## InLiS (P4/mmm)
MACE-MPA-0 (machine-learned potential) results
remark: without LO-TO splitting
highest zone-center phonon frequency: 299 cm⁻¹

## cubic perovskite TiMgO3, at 8 GPa
PBEsol+U results
remark: without LO-TO splitting
highest zone-center phonon frequency: 752 cm⁻¹
experiment: TiMgO3 (R-3) at ambient pressure: highest zone-centre phonon 714 cm⁻¹ (powder, 293 K, Raman spectroscopy)

## O3-CoNaO2 (R-3m, #166), at 5 GPa
GGA-PBE results
remark: without LO-TO splitting
highest zone-center phonon frequency: 576 cm⁻¹
experiment: CoNaO2 (R-3m) at ambient pressure: highest zone-centre phonon 586 cm⁻¹ (powder, Raman scattering)

## alpha-cristobalite GeO2
PBEsol+D3(BJ) results
remark: without LO-TO splitting
highest zone-center phonon frequency: 839 cm⁻¹
experiment: GeO2 (rutile, P42/mnm): highest zone-centre phonon 870 cm⁻¹ (single crystal, B2g, Raman)

## GeZrN2 (R-3m)
optB88-vdW results
remark: without LO-TO splitting
highest zone-center phonon frequency: 544 cm⁻¹

## VAlO4 (Cmmm, #65)
MACE-MPA-0+D3(BJ) (machine-learned potential) results
remark: without LO-TO splitting
highest zone-center phonon frequency: 768 cm⁻¹

## ScSn3N4 (Pm-3m)
MACE-MPA-0 (machine-learned potential) results
remark: without LO-TO splitting
highest zone-center phonon frequency: 220 cm⁻¹

## gamma-In2S3 (P-3m1), -1% biaxial strain in the (0001) plane
PBE+D3(BJ) results
remark: without LO-TO splitting
highest zone-center phonon frequency: 297 cm⁻¹
experiment: unstrained In2S3 (tetragonal defect spinel, I41/amd): highest zone-centre phonon 367 cm⁻¹ (Raman scattering)

## GeSi3 (P3m1), +3% biaxial strain in the (0001) plane
CHGNet 0.3.0 (machine-learned potential) results
remark: without LO-TO splitting
highest zone-center phonon frequency: 366 cm⁻¹
experiment: Si0.75Ge0.25 (diamond-type random alloy, Fd-3m): highest zone-centre phonon 502 cm⁻¹ (film, 300 K, Raman scattering)

## CrMoSe6 (Fm-3m, #225)
PET-OMat-S (machine-learned potential) results
remark: without LO-TO splitting
highest zone-center phonon frequency: 245 cm⁻¹

## half-Heusler MgLiP, +0.5% uniaxial strain along [110]
GGA-PBEsol results
remark: without LO-TO splitting
highest zone-center phonon frequency: 348 cm⁻¹

## WC-type VC, -2% biaxial strain in the (0001) plane
MACE-MPA-0 (machine-learned potential) results
remark: without LO-TO splitting
highest zone-center phonon frequency: 512 cm⁻¹